| compound | symmetry | case | method | remark | result | experiment |
|---|---|---|---|---|---|---|
| orthorhombic Sb4N6Se | Pnnm | - | DFT (r2SCAN) | - | volume per atom 21 A^3/atom | - |
| cubic In3S4 | Fd-3m | +1% strain applied along the [001] axis | DFT (PBEsol) | - | volume per atom 24 A^3/atom | unstrained In3S4 (Fd-3m): volume 22.02 Å³/atom (diffraction) |
| alpha-TiAu | - | - | DFT (PBEsol) | - | volume per atom 16 A^3/atom | TiAu (Pm-3m): volume 17.23 Å³/atom (diffraction) |
| trigonal Sr5PbSe6 | P-31m | - | DFT (PBEsol) | - | E_form -1.7 eV/atom | - |
| Cs4Tl4Te4SeS | P-1 | -1.5% biaxial strain in the (001) plane | GAM | - | volume per atom 47 A^3/atom | - |
| orthorhombic MgHgZn3Se5 | Imm2 | - | PET-MAD-S 1.6 (machine-learned potential) | - | compression modulus 55 GPa | - |
| cubic AgNi4Sn | F-43m | - | DFT (r2SCAN) | - | mean density of states in a window of roughly ±0.2 eV centred on E_F 1.023 states/eV per atom; shear modulus (VRH average) 41.70 GPa; E_Hill 115.2 GPa; elastic stiffness constant C11 209.3 GPa; elastic stiffness constant C12 139.5 GPa; elastic stiffness constant C44 46.93 GPa | - |
| rhombohedral K5AuBi2 | R-3m | - | DFT (PBEsol) | - | computed band gap 0.3 eV | - |
| rhombohedral Ga4Al2N3AsP2 | R3 | +1.6% isotropic strain within the (0001) plane | MACE-MPA-0 (machine-learned potential) | - | volume per atom 16 A^3/atom | - |
| cubic Y3AlN | Pm-3m | - | DFT (PBEsol) | - | mean density of states in a window of roughly ±0.2 eV centred on E_F 0.383 states/eV per atom | - |
| La3RuSn | Pm-3m | at 2 GPa | PET-OMat-S (machine-learned potential) | - | volume per atom 31 A^3/atom | - |
| rock-salt magnesia | - | - | MS2 | - | volume per atom 9 A^3/atom | volume 9.34 Å³/atom (diffraction) |
| orthorhombic CH2ClI | Pna21 | +1% isotropic strain within the (001) plane | r2SCAN+D3(BJ) | - | maximum first-shell bond length around chlorine 1.770 Å | - |
| tetragonal Cu2CrSiSe4 | I-42m | - | PET-OMat-S (machine-learned potential) | without LO-TO splitting | highest optical phonon frequency at Γ 379 cm^-1 | - |
| orthorhombic lanthana | Pnma | +1% isotropic strain within the (100) plane | DFT (PBEsol) | - | volume per atom 16 A^3/atom | unstrained La2O3 (Ia-3): volume 18.62 Å³/atom (diffraction) |
| monoclinic AgCu3Se2 | C2/m | - | MACE-MPA-0 (machine-learned potential) | without LO-TO splitting | highest optical phonon frequency at Γ 205 cm^-1 | - |
| fcc Ar | Fm-3m | - | HSE06+BSE | - | extinction coefficient k at 193 nm 0.000 | - |
| Ti2MoNi | Fm-3m | - | DFT (r2SCAN) | - | mean density of states in a window of roughly ±0.2 eV centred on E_F 0.489 states/eV per atom; Fermi-surface average of v_F 3.492 10⁵ m/s | - |
| triclinic Cu3AgPb2Te6 | P1 | +1.5% strain applied along the [001] axis | SevenNet-0 (machine-learned potential) | - | energy relative to the unstrained structure 0.232 meV per atom; tension-positive uniaxial stress 0.152 GPa | - |
| rhombohedral RbCl3 | R-3m | with the lattice vectors of KCl3 | DFT (PBEsol) | - | elastic stiffness constant C11 14.43 GPa; elastic stiffness constant C12 17.05 GPa; elastic stiffness constant C13 16.24 GPa; elastic stiffness constant C33 23.81 GPa; elastic stiffness constant C44 -2.01 GPa | - |
| orthorhombic BaBF5 | Pmn21 | - | WC | - | E_form -3.5 eV/atom | - |
| monoclinic AgCdAlTe3 | Cm | -0.8% isotropic strain within the (001) plane | DFT (PBEsol) | doubtful | hole conductivity effective mass (directional harmonic mean) 0.568 m0 | - |
| tetragonal Y2W | I4/mmm | pressurized to 2 GPa | hybrid DFT (HSE06) | - | volume per atom 26 A^3/atom | - |
| O1-NiO2 | P-3m1 | -0.8% uniaxial strain along [1-100] | PBEsol0 | - | computed minimum direct band gap 3.683 eV | - |
| tetragonal Tl5AuO2Se | P4/mmm | with the lattice vectors of Cs5AuO2Se | GW (G0W0 from HSE06) | - | computed band gap 0.4 eV | - |
| trigonal Co4NiCu5 | P3m1 | - | MACE-MPA-0 (machine-learned potential) | - | volume per atom 11 A^3/atom | - |
| monoclinic Na2VS2F | C2/m | - | hybrid DFT (HSE06) | - | volume per atom 16 A^3/atom | - |
| monoclinic C20H28F2O4 | P21/c | - | HSE06+D3(BJ) | - | E_form -0.3 eV/atom | - |
| monoclinic calcium orthovanadate | C2/m | -0.75% strain applied along the [010] axis | HLE16 | doubtful | electron band mass 3.27 m0 | - |
| CH3F2NOS | P-1 | - | MACE-MPA-0+D3(BJ) (machine-learned potential) | doubtful: it relaxed to a cell whose proportions differ from the given one's by over 8% | volume per atom 12 A^3/atom | - |
| orthorhombic Al6P4SbAs | C222 | - | B3LYP | - | computed minimum direct band gap 2.423 eV | - |
| tetragonal ZrTa2C3 | I4/mmm | -2.4% strain applied along the [100] axis | DFT (PBEsol) | - | mean density of states in a window of roughly ±0.2 eV centred on E_F 0.298 states/eV per atom; energy relative to the unstrained structure 10.21 meV per atom; tension-positive uniaxial stress -11.96 GPa | - |